Benchmark for C10H18N8NiO2 (P-1)

Volume
- lab: 8.68 Å³/atom (100 K, diffraction)
- calculated, r²SCAN+rVV10: 8.3 Å³/atom